First-principles data

rutile GeO2 [P42/mnm, #136], ε_[100] = -1.6%, uniaxial by GW (G0W0@PBE) -> calculated band gap 3.1 eV [experiment: unstrained GeO2 (rutile, P42/mnm): band gap 4.6 eV (single crystal, spectroscopic ellipsometry)]
L12 PtCu3 by MACE-MPA-0 (machine-learned potential) -> formation energy -0.1 eV/atom [experiment: formation enthalpy -43.2 kJ/mol, or -0.112 eV per atom]
BaHF [F-43m, #216] by GW (G0W0@PBE) -> calculated smallest direct gap 6.438 eV
SnZrS2Se2, sheet, on the lattice of SnPtS2Se2 by HSE03 -> calculated smallest direct gap 0.784 eV
SbSe2 [C2/c, #15] by GGA-PBEsol -> volume 28 Å³/atom
Zn2SeTe [P-4m2, #115] by GGA-PBEsol -> formation energy -0.5 eV/atom
alpha-Cr2O3, under uniaxial strain of -2.25% in the [0001] direction, other dimensions fixed by GGA-PBEsol -> largest spin moment on one atom 2.491 μB, energy relative to the unstrained cell 5.691 meV/atom, uniaxial stress, positive in tension -8.110 GPa [experiment: unstrained Cr2O3 (R-3c): ordered moment 2.48 μB (for Cr, by spherical neutron polarimetry)]
B4 MgO, at the lattice parameters of ZnO by LDA -> electron effective mass 0.33 m_e